Calculated properties

Al3Ga2O8 (space group C2/m), -1.5% uniaxial strain along [100]; r²SCAN; theoretical E_gap 0.00 eV
ordered In0.8Ga0.2Sb (space group R-3m), at 1 GPa; GGA-PBEsol; V/N 26.2 Å^3/atom
KCNS (space group Pbcm), +3% uniaxial strain along [100]; PET-OMAD-S (machine-learned potential); V/N 20.8 Å^3/atom; vs experimental value: unstrained KCNS (Pbcm): volume 20.93 Å³/atom (diffraction)
Sr2ZrTiO6 (space group C2/m); HSE; theoretical E_gap 4.20 eV
CaSr2BaTe4 (space group P2/m); HSE (remark: doubtful: it includes the strain energy of another functional's geometry); E_form -1.92 eV atom⁻¹
Sn2CuV (space group P4/mmm); GGA-PBEsol (remark: not the ground state; doubtful); Debye temperature from elastic constants 217.0 K
Ti7HfN8O4 (space group Imm2); GGA-PBEsol (remark: doubtful); harmonic average of the effective mass of holes over crystal directions 0.639 m0
Sn2MnMo3C2 (space group P3m1); PBEsol+DMFT; maximum dynamically screened moment of a d shell in the paramagnetic state 2.025 μ_B; maximum instantaneous local moment of a d shell 2.722 μ_B
GaAlAg2Mg12 (space group Cmmm); mBEEF; DOS near E_F (about ±0.4 eV) 0.369 states/eV per atom
Pt2TiSSe5 (space group P3m1), +3% biaxial strain in the (0001) plane; GFN1-xTB (tight binding) (remark: doubtful: it relaxed to a cell whose proportions differ from the given one's by over 8%); V/N 18.8 Å^3/atom
Ta5TiSi8 (space group Amm2); TASK; DOS near E_F (about ±0.4 eV) 0.347 states/eV per atom
BeMg3SeTe3 (space group Amm2); MACE-MPA-0+D3(BJ) (machine-learned potential); V/N 28.2 Å^3/atom
Nb11Ti (space group Immm); GGA-PBEsol; V/N 17.4 Å^3/atom
Ga3LaMg4 (space group P4/mmm); GGA-PBEsol; stiffness matrix element C33 99.69 GPa; stiffness matrix element C44 39.79 GPa; Poisson's ratio from the Hill-averaged bulk and shear moduli 0.226; aggregate compressional wave velocity V_P 4.923 km/s; shear sound speed (polycrystalline) 2.928 km/s; Debye temperature from elastic constants 343.7 K
Cu3Lu3SeS5 (space group P31m); r²SCAN; average electron effective mass 0.73 m0
ordered HfTe0.5Se0.5 (space group P-6m2); r²SCAN; mass density 11.11 g/cc; average nearest-neighbor distance 2.771 angstrom; a-axis length 3.563 angstrom; c 7.663 angstrom; average nearest-neighbor distance at the 6-coordinate Hf site 2.812 angstrom
D03 Fe3Si, +2.4% uniaxial strain along [001]; GGA-PBEsol; V/N 10.6 Å^3/atom; vs experimental value: unstrained Fe3Si (Fm-3m): volume 11.24 Å³/atom (diffraction)
Fe4IrIn5 (space group P4/mmm); r²SCAN; DOS near E_F (about ±0.2 eV) 0.776 states/eV per atom; spin polarization near the Fermi level -68.39 %; largest atomic spin magnetic moment 2.537 μ_B
CdSbSe2Cl (space group C2/m); GGA-PBEsol; E_form -0.56 eV atom⁻¹
Pt4Mo (space group I4/m), +1.2% biaxial strain in the (001) plane; GGA-PBEsol; V/N 15.1 Å^3/atom
C6Al2Cl10N2S4 (space group P-1); HISS; theoretical minimum vertical band gap 1.677 eV; harmonic average of the effective mass of holes over crystal directions 3.978 m0
Ta2Si (space group I4/mcm), +2.4% uniaxial strain along [110], other dimensions held; r²SCAN; average nearest-neighbor distance 2.610 angstrom; distance from silicon to the closest atom in its first coordination shell 2.522 angstrom; distance from silicon to the furthest atom in its first coordination sphere 2.671 angstrom
Hf2Si5C7 (space group R3m); PET-OMat-S (machine-learned potential) (remark: without LO-TO splitting); highest phonon wavenumber at q = 0 (without LO–TO splitting) 885 1/cm
CoV3 (space group Pm-3n), +1% uniaxial strain along [110]; r²SCAN; V/N 12.3 Å^3/atom
Ag2Pd5Sb (space group I4/mmm); vdW-DF-cx; DOS near E_F (about ±0.2 eV) 0.449 states/eV per atom
AgBaSi6 (space group P4/mmm); PET-OMat-S (machine-learned potential); V/N 19.9 Å^3/atom
SiTe2 (space group Pa-3), +1.6% uniaxial strain along [111], other dimensions held; GGA-PBEsol; DOS near E_F (about ±0.4 eV) 0.574 states/eV per atom
Al3ReZr3Si2 (space group P-62m), +3% uniaxial strain along [0001]; HSE; DOS near E_F (about ±0.2 eV) 0.431 states/eV per atom; total energy per atom referenced to zero strain 9.441 meV/atom; uniaxial stress (+ tensile, − compressive) 6.130 GPa
Sc2MgSe2S2 (space group C2); MACE-MPA-0+D3(BJ) (machine-learned potential); Voigt–Reuss–Hill shear modulus 11.91 GPa; polycrystalline Young's modulus (Hill) 31.94 GPa; Poisson's ratio from the Hill-averaged bulk and shear moduli 0.341; aggregate compressional wave velocity V_P 4.025 km/s; shear sound speed (polycrystalline) 1.979 km/s; Debye temperature from elastic constants 222.7 K
TiCr2CoSe6 (space group R3); HSE (remark: doubtful: the run may have ended in a false, metastable or unconverged electronic or spin state); total magnetic moment per atom 0.50 Bohr magnetons per atom
NiV6P (space group Pm-3); HISS; DOS near E_F (about ±0.4 eV) 0.448 states/eV per atom; spin polarization near the Fermi level -15.48 %; largest atomic spin magnetic moment 0.613 μ_B
W2V5 (space group R-3m); PET-MAD-S 1.6 (machine-learned potential); compression modulus 167 GPa